| compound | space group | system | method | volume per atom [Å³/atom] | experiment |
|---|---|---|---|---|---|
| C10H8I2N2Pt | C2/c | at 2 GPa | r2SCAN+D3(BJ) | 11 | C10H8I2N2Pt (C2/c) at ambient pressure: volume 13.24 Å³/atom (295 K, diffraction) |
| Zr-W compound Zr5W4 | I4/mmm | - | PET-OMAD-S (machine-learned potential) | 19 | - |